Formula & Space group & Case & Functional & Remark & Result & experiment \\
\hline
Mg3Y2LuN3O3 & C2/m & - & GGA-PBEsol & - & cell volume per atom 12 Å^3/atom & - \\
Hf3S8Zr & #12 & - & r2SCAN50 & doubtful: it includes the strain energy of another functional's geometry & energy relative to the R-3m ordering 0.040 meV atom⁻¹ & - \\
GeIr2LaSi & #107 & - & GGA-PBEsol & - & lowest ω_opt(Γ) (< 0 if imaginary) 109.7 cm⁻¹ & - \\
AlAuB4 & #191 & - & HSE12s & - & density of states within about 0.2 eV of the Fermi energy 0.103 states/eV per atom & - \\
O8P2Zn3 & #2 & uniaxial ε_[010] = -2.25%, ε⊥ = 0 & HSE & - & CBM effective mass 0.44 mₑ & - \\
Hg2PbTe4Zn & #115 & - & HSE & - & theoretical density 6.741 g/cm^3; average nearest-neighbor distance 2.827 Å; cell parameter a 4.616 Å; unit-cell parameter c 13.69 Å; mean Pb-site bond distance (CN = 4) 3.132 Å & - \\
C7H5Br2NO2 & #2 & under 1 GPa & r2SCAN+D3(BJ) & doubtful & CBM effective mass 5.22 mₑ & - \\
CuHf6Te2 & #189 & - & HSE & - & calculated band gap 0.0 eV & - \\
silver tetrathioarsenate & #31 & under 2 GPa & WC & - & calculated lowest direct bandgap 0.632 eV & - \\
Ta5Cr2 & R-3m & on the lattice of Ta5Mo2 & r²SCAN & - & average nearest-neighbor distance 2.691 Å; mean Cr-site bond distance (CN = 8) 2.774 Å & - \\
AgCu4Pt3 & #25 & uniaxial ε_[010] = -3%, ε⊥ = 0 & r²SCAN & - & average nearest-neighbor distance 2.555 Å; minimum distance from Cu to its nearest neighbors 2.539 Å; distance from copper to the furthest atom in its first coordination sphere 2.831 Å & - \\
Ag6Si2O7 & P2/c & - & r2SCAN+D4 & - & calculated lowest direct bandgap 0.817 eV & - \\
NaSSeY & #160 & +1.5% [0001]/[1-100] shear strain & HSE06+BSE & - & lowest direct exciton binding energy 0.540 eV; spectral position of the lowest-energy bright exciton 3.260 eV; E_onset (α = 10 μm⁻¹) 3.091 eV; reflectivity at 589 nm 20.37 %; RI at 589 nm 2.645 & - \\
Bi2Se2Te & #160 & - & GFN1-xTB (tight binding) & - & cell volume per atom 27 Å^3/atom & Bi2Se2Te (R-3m): volume 29.43 Å³/atom (diffraction) \\
La3NiRh2Sn3 & #189 & - & GGA-PBEsol & - & cell volume per atom 22 Å^3/atom & - \\
AgPS & #62 & under 1.5 GPa & HSE & - & distance from phosphorus to the furthest atom in its first coordination sphere 2.421 Å; relative volume change -2.470 % & - \\
Al3In2N4Sb & #44 & - & MS1 & - & calculated band gap 0.0 eV & - \\
CoGa5LaNi & #15 & - & HSE & doubtful: it includes the strain energy of another functional's geometry & energy relative to the Imm2 ordering -2.087 meV atom⁻¹ & - \\
triclinic copper(II) tungstate & #2 & under 6 GPa & vdW-DF3-opt2 & - & calculated band gap 0.0 eV & CuWO4 (P-1) at ambient pressure: band gap 2.25 eV \\
Co2NbRu2Ta & #44 & - & PET-OMat-S (machine-learned potential) & without LO-TO splitting & ω_max(Γ) 329 cm⁻¹ & - \\
MoSi2-type PdTi2 & #139 & - & LAK & - & density of states within about 0.2 eV of the Fermi energy 0.583 states/eV per atom; mean carrier speed at the Fermi energy 4.560 10⁵ m/s & - \\
GeIn2S4 & #119 & under 8 GPa & r²SCAN & - & cell volume per atom 20 Å^3/atom & - \\
trisodium hexafluoroaluminate & #139 & under 5 GPa & HSE & doubtful & directional harmonic mean hole mass ⟨1/mh*⟩⁻¹ 4.767 mₑ & - \\
Al2B2P3Sb & #156 & - & GGA-PBEsol & - & density of states within about 0.2 eV of the Fermi energy 0.185 states/eV per atom & - \\